Calculated properties

At the DFT-r2SCAN level, InAl2P2As in I-4m2 (under uniaxial strain of -3.6% in the [110] direction) shows a minimum optical phonon frequency ω_min at the Γ point (imaginary modes negative) of 81.52 cm⁻¹, an average lattice thermal conductivity at 300 K of 31.17 W/m·K, an in-plane (⊥ c) lattice thermal conductivity at 300 K of 36.03 W/m·K and a Tr(κL)/3 at 300 K with zero isotopic mass variance of 31.26 W/m·K.
At the DFT-PBEsol level, TaAuAl in I4mm shows a minimum optical phonon frequency ω_min at the Γ point (imaginary modes negative) of 93.62 cm⁻¹.
According to DFT-HSE06, L10 NbIr (biaxially strained by +0.8% in the (110) plane) (remark: without LO-TO splitting) has a highest optical phonon frequency at Γ of 204 cm⁻¹.
According to vdW-DF-C09, 2H-Au (remark: doubtful) has an average band velocity magnitude at EF of 13.44 10⁵ m/s.
At the DFT (LDA) level, ZrTiNi6 in Cmmm shows a ΔHf of -0.44 eV/atom.
According to DFT-r2SCAN, Ca2CdTe3 in P-3m1 (cell parameters taken from Ca2MgTe3) (remark: doubtful: two programs disagree under PBEsol) has an optical birefringence (extraordinary minus ordinary) of -0.040.
At the DFT-r2SCAN level, AgGaSe2 in Pmn21 shows a density of states N(E) averaged over approximately EF ± 0.2 eV of 0.034 states/eV per atom and a ΔE relative to I-42d of 88.94 meV atom⁻¹.
According to PET-MAD-S 1.6+D3(BJ) (machine-learned potential), In6PAs5 in P3m1 has a ΔHf of -0.36 eV/atom.
At the DFT-PBEsol level, Ti2RhPtSi2 in P-6m2 (cell parameters taken from Ti2RhPtGa2) shows a density of states N(E) averaged over approximately EF ± 0.2 eV of 0.611 states/eV per atom.
According to DFT-PBEsol, PdCuZn4 in C2/m (remark: without LO-TO splitting) has a highest optical phonon frequency at Γ of 225 cm⁻¹.
According to PET-MAD-S 1.6 (machine-learned potential), Lu3C2 in P-3m1 has a minimum optical phonon frequency ω_min at the Γ point (imaginary modes negative) of 74.95 cm⁻¹.
At the rev-vdW-DF2 level, Ba2Cu2O3 in C2/m (remark: doubtful) shows a directionally averaged hole effective mass (harmonic mean) of 3.908 mₑ.
At the Tersoff (force field) level, SiGe7 in P-4m2 (-1% uniaxial strain along [110]) (remark: without LO-TO splitting) shows a highest optical phonon frequency at Γ of 434 cm⁻¹.
At the DFT-HSE06 level, ordered Ga0.5Al0.5N in R3m (under uniaxial strain of +1% in the [11-20] direction) shows a computed minimum direct band gap of 3.947 eV.
According to r2SCAN+D3(BJ)-ATM, CuHg2AlTe4 in I-4 has a directionally averaged hole effective mass (harmonic mean) of 0.133 mₑ.
At the DFT-HSE06 level, Si2CGe in Fmm2 (-2.4% uniaxial strain along [001]) shows a total energy per atom referenced to zero strain of 5.561 meV atom⁻¹ and a uniaxial stress (+ tensile, − compressive) of -4.481 GPa.
According to DFT-r2SCAN, Hg4Se3Te in R3m (-2.4% biaxial strain in the (11-20) plane) has a minimum optical phonon frequency ω_min at the Γ point (imaginary modes negative) of 13.37 cm⁻¹.
At the DFT-r2SCAN level, CuAl3As2Te2 in P-4m2 (cell parameters taken from CuGa3As2Te2) (remark: without LO-TO splitting) shows a highest optical phonon frequency at Γ of 379 cm⁻¹.
At the PET-OMAD-S (machine-learned potential) level, CuAgIn2S4 in I-4 shows an average volume per atom of 22.3 Å^3/atom.
At the DFT-HSE06 level, SrAg2Ga in R-3m (under uniaxial strain of +1.6% in the [1-100] direction) shows a density of states N(E) averaged over approximately EF ± 0.2 eV of 0.458 states/eV per atom, an average band velocity magnitude at EF of 7.211 10⁵ m/s, a total energy per atom referenced to zero strain of 2.284 meV atom⁻¹ and a uniaxial stress (+ tensile, − compressive) of 1.607 GPa.
At the SevenNet-0 (machine-learned potential) level, LaAlO3 in Imma shows an average volume per atom of 11.1 Å^3/atom. In the lab, LaAlO3 (Pm-3m) shows a volume of 11.08 Å³/atom (diffraction).
At the DFT-r2SCAN level, Y2CS in P63/mmc shows a conduction-band effective mass of 0.25 mₑ.
According to DFT-PBEsol, Cd2BN2Cl in C2/c has a bulk modulus B0 of 60 GPa.
According to vdW-DF3-opt2, HfAl2 in P6/mmm has a ΔHf of -0.35 eV/atom.